Simulation summary

hybrid DFT (HSE06) run on GeSn6C [P3m1], +1.2% biaxial strain in the (0001) plane finished: D(E) averaged from about 0.2 eV below to about 0.2 eV above E_F = 0.210 states/eV per atom, energy difference ΔE with respect to the unstrained lattice = 2.597 meV atom⁻¹, mean in-plane normal stress in the tension-positive convention = 1.185 GPa
DFT-PBEsol run on Br3 Cl1 Ir1 [Cc] (remark: doubtful: it includes the strain energy of another functional's geometry) finished: heat of formation = -0.43 eV per atom
hybrid DFT (HSE06) run on Ag1 Rh2 Zr1 [P4/mmm] finished: heat of formation = -0.64 eV per atom
PBEsol+DMFT run on Au1 Ni2 Zn1 [Cmmm] finished: largest local d moment surviving at long times in the paramagnet = 0.141 μB, largest instantaneous d-shell magnetic moment = 0.961 μB, quasiparticle mass enhancement factor m*/m_b = 1.643
PET-OMat-S (machine-learned potential) run on Li1 Mg1 Na1 Te2 [P3m1] finished: VRH shear modulus G = 10.88 GPa, Hill-averaged Young's modulus = 28.12 GPa, single-crystal elastic constant C11 = 46.88 GPa, single-crystal elastic constant C12 = 19.81 GPa, single-crystal elastic constant C13 = 11.59 GPa, single-crystal elastic constant C33 = 30.87 GPa
hybrid DFT (HSE06) run on Cs1 K1 Li1 Te4 V1 [I-4] (remark: doubtful) finished: harmonic mean of the directional hole effective masses = 1.843 m₀
DFT (r2SCAN) run on Hf1 O8 Sr1 V2 [C2/m] finished: electron effective mass m* = 1.19 m₀
MEAM (force field) run on C1 Si5 [I-4m2], +0.75% (001) biaxial strain finished: volume per atom = 16.9 A^3/atom
DFT (r2SCAN) run on CsRbLi2Zn2S4 [C2] finished: average ε_∞ = 4.119, polarization-averaged long-wavelength refractive index = 2.030
DFT (r2SCAN) run on Al3 Ga1 Mg2 O8 [Cm] finished: unit cell dimension a = 9.259 Å, lattice parameter b = 2.799 Å, lattice parameter c = 9.436 Å, density = 4.445 g cm⁻³, mean NN distance = 1.909 Å, β angle of the conventional unit cell = 90.22 °
PET-OMAD-S+D3(BJ) (machine-learned potential) run on hexagonal perovskite Ba5Ta4O15, +1% (0001) biaxial strain finished: volume per atom = 14.0 A^3/atom; vs measured: unstrained Ba5Ta4O15 (P-3m1): volume 14.29 Å³/atom (298 K, diffraction)
PET-MAD-S 1.6 (machine-learned potential) run on Au4 Bi1 In2 Sb1 [Fmmm] (remark: without LO-TO splitting) finished: top zone-centre optical mode = 127 cm⁻¹
OFR2 run on In2 O1 Y4 [I4/mmm] (remark: doubtful: the average over energy may be far from the value at the Fermi level itself, and can even change the other way) finished: D(E) averaged from about 0.2 eV below to about 0.2 eV above E_F = 0.397 states/eV per atom
MACE-MPA-0 (machine-learned potential) run on Cd2 Mg1 Se6 Zn3 [P3m1] finished: VRH shear modulus G = 17.93 GPa, Hill-averaged Young's modulus = 47.76 GPa, single-crystal elastic constant C11 = 76.31 GPa, single-crystal elastic constant C12 = 34.08 GPa, single-crystal elastic constant C13 = 29.23 GPa, single-crystal elastic constant C33 = 87.41 GPa
TASK run on Al3 As4 In1 [R3m] finished: calculated energy gap = 2.01 eV
DFT (r2SCAN) run on wurtzite MgTe, P = 2 GPa (remark: without LO-TO splitting) finished: top zone-centre optical mode = 281 cm⁻¹